Calculated properties

| Crystal | Symmetry | System | Functional | Remark | WF [eV] | experimental value |
|---|---|---|---|---|---|---|
| Cu2As | P4/nmm | (100) surface, 9.6 Å film | revPBE | - | 4.42 | - |
| TaWMo | Fmm2 | (100) surface, 4.8 Å film | PBE | - | 3.97 | - |
| HfMoCN | P3m1 | (11-20) surface, 8.9 Å film | PBEsol | - | 4.08 | - |
| LaLuTe<sub>6</sub> | Amm2 | isolated sheet, 2L | optB88-vdW | - | 5.14 | - |
| PtTe<sub>2</sub> (platinum ditelluride) | P-3m1 | (11-20) surface, 10.1 Å thin film | PBE | - | 4.79 | PtTe2 (1T, P-3m1): work function 4.65 eV (single crystal, (001) face, ultraviolet photoelectron spectroscopy) |
| Ni<sub>2</sub>CoSi<sub>6</sub> | Immm | (1 0 0) surface, 5.7 Å thin film | PBEsol | - | 4.94 | - |
| PbNa | P4/mmm | (1 1 0) surface, 11.9 Å thin film | PBE+SOC | - | 2.57 | - |
| β-tin silicon | - | (1 1 0) surface, 11.8 Å thin film | PBEsol | - | 4.73 | Si (Fd-3m): work function 4.7 eV (single crystal, (110) face, clean reconstructed surface) |
| Sn<sub>2</sub>WNbS<sub>8</sub> | Cm | isolated sheet, 2L | PBE+D3(BJ) | doubtful | 5.66 | - |
| WTaSi<sub>4</sub> | - | film, in (010) orientation,, ~8 Å thick ({001} of the parent tetragonal lattice), outermost Si replaced by Ge | LDA | - | 4.36 | - |
| Al<sub>2</sub>Sn | P6<sub>2</sub>22 | (11-20) surface, 11.2 Å thin film | r²SCAN+SOC | - | 4.24 | - |
| Nb2CS2 | R-3m | sheet, 2 layers | optB88-vdW | - | 5.76 | - |